Task: estimate the PBEsol result for CrWSi$_4$ [F222, no. 22].
Answer: volume 13 Å³ per atom

Measurements on Li3P (P63/mmc) find a volume of 14.63 Å³/atom (167 K, diffraction).
Q: What does MACE-MPA-0 (machine-learned potential) give for Li$_3$P [Pm$\bar{3}$n, no. 223]?
A: The volume is 14 Å³ per atom.